{"compound": "Au₁₀LaBa", "space_group": "Pmmm", "method": "PET-MAD-S 1.6 (machine-learned potential)", "remark": "without LO-TO splitting", "top optical phonon [cm-1]": 146}
{"compound": "BiMoN3", "space_group": "P4mm", "method": "PET-OMat-S (machine-learned potential)", "remark": "without LO-TO splitting", "top optical phonon [cm-1]": 915}
{"compound": "Li8ZrO6", "space_group": "R-3", "method": "DFT (PBE)", "remark": "without LO-TO splitting", "top optical phonon [cm-1]": 652}
{"compound": "CuAu-ordered GaSb₀.₅As₀.₅", "system": "shear strain of +3.38% between the [110] and [001] directions", "method": "PET-MAD-S 1.6 (machine-learned potential)", "remark": "without LO-TO splitting", "top optical phonon [cm-1]": 248}
{"compound": "wurtzite aluminum nitride", "system": "under uniaxial strain of -1.6% in the [0001] direction", "experiment": "AlN (F-43m): highest zone-centre phonon 646 cm⁻¹ (film, infrared spectroscopic ellipsometry)", "method": "DFT-LDA", "remark": "without LO-TO splitting", "top optical phonon [cm-1]": 741}
{"compound": "hexagonal delafossite copper scandium oxide", "method": "r2SCAN meta-GGA", "remark": "without LO-TO splitting", "top optical phonon [cm-1]": 746}
{"compound": "rock salt titanium nitride", "space_group": "Fm3̄m", "system": "under uniaxial strain of +1% in the [001] direction", "method": "GFN1-xTB (tight binding)", "remark": "without LO-TO splitting", "top optical phonon [cm-1]": 290}
{"compound": "Nb₂HfBa₃O₉", "space_group": "P4/mmm", "method": "MACE-MPA-0 (machine-learned potential)", "remark": "without LO-TO splitting", "top optical phonon [cm-1]": 646}
{"compound": "rock salt tin arsenide", "method": "DFT-LDA", "remark": "without LO-TO splitting", "top optical phonon [cm-1]": 95}
{"compound": "Ti₂CaBaO₆", "space_group": "Fm3̄m", "method": "PET-OMAD-S (machine-learned potential)", "remark": "without LO-TO splitting", "top optical phonon [cm-1]": 798}
{"compound": "Sn₂PbSrO₆", "space_group": "P4/mmm", "method": "SevenNet-0 (machine-learned potential)", "remark": "without LO-TO splitting", "top optical phonon [cm-1]": 696}
{"compound": "AlGa₂As₃", "space_group": "Imm2", "system": "under uniaxial strain of +0.8% in the [010] direction", "method": "DFT (PBEsol)", "remark": "without LO-TO splitting", "top optical phonon [cm-1]": 353}
{"compound": "BiLi₃S₃", "space_group": "R3c", "method": "DFT (PBEsol)", "remark": "without LO-TO splitting", "top optical phonon [cm-1]": 435}
{"compound": "Na₆SbBi", "space_group": "P6̄m2", "system": "under uniaxial strain of -1% in the [0001] direction", "method": "PET-MAD-S 1.6 (machine-learned potential)", "remark": "without LO-TO splitting", "top optical phonon [cm-1]": 209}
{"compound": "RuPt₃SiGe₃", "space_group": "Pm", "method": "PET-OMat-S (machine-learned potential)", "remark": "without LO-TO splitting", "top optical phonon [cm-1]": 361}
{"compound": "SrPbO3", "space_group": "I4/mcm", "method": "DFT (PBEsol)", "remark": "without LO-TO splitting", "top optical phonon [cm-1]": 623}
{"compound": "In₃GaCdZnO₈", "space_group": "R3m", "method": "DFT (PBEsol)", "remark": "without LO-TO splitting", "top optical phonon [cm-1]": 634}
{"compound": "alumina", "space_group": "R3̄", "system": "under uniaxial strain of +2% in the [0001] direction", "experiment": "unstrained Al2O3 (corundum, R-3c): highest zone-centre phonon 751 cm⁻¹ (ceramic, Raman backscattering)", "method": "DFT (PBEsol)", "remark": "without LO-TO splitting", "top optical phonon [cm-1]": 714}
{"compound": "Al₂YLaO₆", "space_group": "P3̄m1", "method": "MACE-MPA-0 (machine-learned potential)", "remark": "without LO-TO splitting", "top optical phonon [cm-1]": 840}
{"compound": "SnInTe₂", "space_group": "P4/mmm", "system": "(001) in-plane biaxial strain of +1%, no out-of-plane cell relaxation", "method": "MACE-MPA-0 (machine-learned potential)", "remark": "without LO-TO splitting", "top optical phonon [cm-1]": 79}
{"compound": "InGaPSb", "space_group": "Pmm2", "method": "MACE-MPA-0 (machine-learned potential)", "remark": "without LO-TO splitting", "top optical phonon [cm-1]": 295}
{"compound": "cubic strontium titanate", "space_group": "Pm3̄m", "experiment": "highest zone-centre phonon 546 cm⁻¹ (cubic perovskite, earlier experimental reports)", "method": "r2SCAN meta-GGA", "remark": "without LO-TO splitting", "top optical phonon [cm-1]": 533}
{"compound": "TiSi", "space_group": "Cmmm", "method": "PET-MAD-S 1.6 (machine-learned potential)", "remark": "without LO-TO splitting", "top optical phonon [cm-1]": 365}
{"compound": "IrRhAl2", "space_group": "P4/mmm", "system": "-1% biaxial strain in the (001) plane", "method": "DFT-LDA", "remark": "without LO-TO splitting", "top optical phonon [cm-1]": 445}
{"compound": "ordered Mg₀.₆Zn₀.₄O", "space_group": "R3̄m", "method": "DFT (PBE)", "remark": "without LO-TO splitting", "top optical phonon [cm-1]": 627}
{"compound": "antimony telluride", "system": "atomically thin sheet", "method": "DFT-LDA", "remark": "without LO-TO splitting", "top optical phonon [cm-1]": 180}
{"compound": "tantalum disulfide", "system": "atomically thin sheet", "method": "DFT (PBEsol)", "remark": "without LO-TO splitting", "top optical phonon [cm-1]": 376}
{"compound": "Co₆VTa", "space_group": "P6̄m2", "method": "SevenNet-l3i5 (machine-learned potential)", "remark": "without LO-TO splitting", "top optical phonon [cm-1]": 290}
{"compound": "MoNbSSe₃", "space_group": "P3m1", "method": "GFN1-xTB (tight binding)", "remark": "doubtful: it relaxed to a cell whose proportions differ from the given one's by over 8%; without LO-TO splitting", "top optical phonon [cm-1]": 350}
{"compound": "SbTe₂", "system": "atomically thin sheet", "method": "PET-OMat-S (machine-learned potential)", "remark": "without LO-TO splitting", "top optical phonon [cm-1]": 189}
{"compound": "NaLiO", "space_group": "I4/mmm", "method": "MACE-MPA-0+D3(BJ) (machine-learned potential)", "remark": "without LO-TO splitting", "top optical phonon [cm-1]": 617}
{"compound": "HfTaN2", "space_group": "P-6m2", "system": "at 4 GPa", "method": "SevenNet-0 (machine-learned potential)", "remark": "without LO-TO splitting", "top optical phonon [cm-1]": 647}